compound, symmetry, case, theory, result, experiment
Ge15Si, "F-43m, #216", -, r2SCAN, bulk modulus 73 GPa, -
YZnSn, P63/mmc, -, PBEsol, shear modulus 50 GPa; Young's modulus 121 GPa, -
BeCN2, "I-4m2, #119", -, r²SCANh, static dielectric constant 6, -
Cs2MgHg2Te4, "C2/c, #15", -, r²SCAN+rVV10, density 5.87 g/cm³; energy above competing phases 6 meV/atom; cohesive energy 2.48 eV/atom, -
Ca2GaAlO5, "Ima2, #46", -, r2SCAN, hydrostatic piezoelectric coefficient 0.8 pC/N; least principal strain coefficient in a field along the polar axis -4.8 pC/N; largest piezoelectric shear coefficient 8.7 pC/N; largest coupling of a shear thickness vibration 3.7 %, -
Zn2SnP2Te, "I-4m2, #119", -, r2SCAN, bulk modulus 65 GPa, -
Mg2Zr5O12 (111), "P-1, #2", -, r2SCAN, surface energy 0.9 J/m2, -
NaTlGa2Te4, "P4/mcc, #124", "temperature: 600, bands: hse06, doping: 21", r²SCAN's bands fitted to HSE06's (with spin-orbit coupling), "band gap of the bands used, in HSE06 with spin-orbit coupling, negative for an overlap 1.24 eV", -
PdAl2O4, "I-42d, #122", -, r2SCAN, volume 13 Å³/atom, -
Sn4O7, "P2/m, #10", -, r2SCAN, magnetic moment 0.0 μB/atom, -
RuRh3 (10-17), "R-3m, #166", -, PBEsol, surface energy 2.8 J/m2, -
Pt4Ge3Sb2Te3, "R3, #146", -, r²SCAN+rVV10, bulk modulus 125 GPa, -
Ba4ZnGaN4 (101), "I41/amd, #141", -, r²SCAN+rVV10, surface energy 0.6 J/m2, -
orthorhombic Ba2SiO4, "Pnma, #62", -, "r²SCAN, of the electrons alone, at long wavelengths", birefringence 0.029; refractive index 1.829, "refractive index = 1.83 (at 589 nm, greatest principal value, immersion)"
mitrofanovite Pt3Te4, R-3m, -, vdW-DF-cx, volume 23 Å³/atom, volume = 23.21 Å³/atom (diffraction)
NaCa3Mn4Sn4, "P4mm, #99", -, r2SCAN, bulk modulus 44 GPa, -
Cr4RuC4, R3m, -, r2SCAN, bulk modulus 275 GPa, -
Hf5S8, "R-3m, #166", -, r2SCAN, density 7.21 g/cm³; energy above competing phases -5 meV/atom; states at Fermi level 0.31 per eV per atom, -
Sr8TiSb, "P4/nmm, #129", -, r2SCAN, largest atomic moment 0.93 μB; size of the spin polarisation at Fermi level 8 %, -
ZrTi3O8, P2, -, "HSE06, of the electrons alone, at long wavelengths", birefringence 0.169; refractive index 2.331, -
CrNbVO6, "P312, #149", -, r²SCANh, theoretical least direct gap 2.04 eV; density 5.29 g/cm³, -
HgGa2 (11-21), "P-3m1, #164", -, r²SCAN+rVV10, surface energy 0.6 J/m2, -
Pd12P2H5, "Pmm2, #25", -, r2SCAN, formation energy -0.2 eV/atom, -
Na2YO2, "P-3m1, #164", -, r²SCAN+rVV10, density 3.14 g/cm³; energy above competing phases 68 meV/atom; cohesive energy 4.87 eV/atom; states at Fermi level 0.09 per eV per atom, -